First-principles data

CsCa$_4$As$_3$ [No. 123] / M08-HX / computed E$_{gap}$ 3.0 eV
Hf$_3$CN [No. 160] / r2SCAN / atomic volume 14 Å³ per atom
RhPt$_2$Zn [No. 65], -4.5% (001) biaxial strain / LDA (remark: doubtful) / density of states N(E) averaged over approximately E$_F$ ± 0.2 eV 0.745 states/eV per atom
TaNb$_5$S$_6$ [No. 162] / TM / atomic volume 15 Å³ per atom
LuNbO2S2 [C2, #5] / PBEsol / directional harmonic mean hole mass ⟨1/m$_h$*⟩⁻¹ 0.654 mₑ / max. Γ phonon freq. (computed cell) 718.9 cm⁻¹
Nb$_3$AlC$_2$N$_2$ [No. 156] / HSE06 (remark: doubtful: it includes the strain energy of another functional's geometry) / formation energy from the elements -0.5 eV per atom
Au$_2$CdSiTe$_4$ [No. 82], at the lattice parameters of Au$_2$ZnSiTe$_4$ / PET-OMat-S (machine-learned potential) (remark: without LO-TO splitting) / highest-frequency Γ mode without LO–TO splitting 322 cm⁻¹
Ga$_7$As$_4$Sb$_3$ [No. 160] / r2SCAN / formation energy from the elements -0.3 eV per atom
Mg2C3 [C2/m], +3% biaxial strain in the (100) plane / WC / atomic volume 11 Å³ per atom
YScAl$_2$N$_4$ [No. 10] / HSE06 / computed E$_{gap}$ 1.7 eV
Ca$_4$N$_2$ClI [No. 166] / r2SCAN / lowest optical phonon frequency at Γ (imaginary shown as negative) 64.52 cm⁻¹
In4AlN5 [Imm2] / B1WC / computed lowest direct bandgap 0.999 eV
GeTiO$_4$ [No. 9], -2% (100) biaxial strain / r2SCAN+D3(BJ)-ATM+SOC / elastic strain energy 0.624 meV atom⁻¹ / mean biaxial stress (tension positive) -0.256 GPa
NiCu$_2$ [No. 139], -1.6% [110] uniaxial strain / MEAM (force field) / elastic strain energy 0.874 meV atom⁻¹ / σ$_{uniaxial}$ (tensile > 0) -1.495 GPa
CsNa$_2$SbO$_4$ [No. 121] / r2SCAN (remark: doubtful) / directional harmonic mean hole mass ⟨1/m$_h$*⟩⁻¹ 1.866 mₑ
wurtzite ZnO [P63mc], +1.6% biaxial strain in the (10-10) plane, other dimensions held / LDA / elastic strain energy 5.828 meV atom⁻¹ / mean biaxial stress (tension positive) 5.333 GPa
BiSI [P3m1] / GW (G0W0@r2SCAN) / computed lowest direct bandgap 2.812 eV [observed: BiSI (Pnma): smallest direct gap 1.63 eV (room-temperature photoluminescence peak)]
HfGaAl$_2$ [No. 123] / HSE06 / density of states N(E) averaged over approximately E$_F$ ± 0.2 eV 0.429 states/eV per atom / G$_H$ 52.55 GPa / isotropic Young's modulus in the Voigt–Reuss–Hill (VRH) scheme 135.1 GPa / elastic stiffness constant C$_{11}$ 176.4 GPa / elastic stiffness constant C$_{12}$ 83.35 GPa / elastic stiffness constant C$_{13}$ 67.79 GPa
Al$_4$N$_3$P [No. 156], 12 GPa / PBEsol (remark: without LO-TO splitting) / highest-frequency Γ mode without LO–TO splitting 795 cm⁻¹
Cu5Ag [F-43m] / MACE-MPA-0 (machine-learned potential) / G$_H$ 42.03 GPa / isotropic Young's modulus in the Voigt–Reuss–Hill (VRH) scheme 111.6 GPa / elastic stiffness constant C$_{11}$ 150.9 GPa / elastic stiffness constant C$_{12}$ 86.26 GPa / elastic stiffness constant C$_{44}$ 50.11 GPa / ν$_{VRH}$ 0.328
VPdGe [P-62m] / PBEsol (remark: not the ground state) / atomic volume 15 Å³ per atom
MgHg3SeSTe2 [Pm] / PBEsol / G$_H$ 12.69 GPa / isotropic Young's modulus in the Voigt–Reuss–Hill (VRH) scheme 34.82 GPa / ν$_{VRH}$ 0.372 / aggregate compressional wave velocity V$_P$ 3.019 km s⁻¹ / v$_t$ (polycrystal) 1.363 km s⁻¹ / Θ$_D$ (elastic) 147.0 K
V$_2$MoP$_3$ [No. 155] / LDA / formation energy from the elements -0.9 eV per atom
Zr3Se4Te2 [P-3m1] / rVV10 / elastic stiffness constant C$_{33}$ 42.37 GPa / elastic stiffness constant C$_{44}$ 11.28 GPa / ν$_{VRH}$ 0.246